Crystal	Symmetry	Case	Functional	Result	expt.
Sn3Ge	P-4m2	-0.8% biaxial strain in the (001) plane	PET-OMAD-S (machine-learned potential)	lowest q = 0 optical phonon frequency ν_opt (minus sign if imaginary) 38.79 cm⁻¹	-
gray selenium (Se)	-	uniaxially strained by +1.6% along [11-20]	DFT (LDA)	calculated bandgap energy 0.39 eV	unstrained Se (P3121): band gap 1.74 eV
B27 FeB	-	(001) in-plane biaxial strain of +2%	RPBE	electronic density of states near the Fermi level (within about 0.2 eV) 0.784 states/eV per atom; spin polarization P close to the Fermi level -66.03 %; largest atomic spin magnetic moment 1.293 μ_B	unstrained FeB (Pnma): ordered moment 1.1 μB (for Fe, 4 K, magnetisation)
tetragonal Cu3Co2Ni3	P-4m2, No. 115	-	EAM (force field)	atomic volume 11.3 Å3/atom	-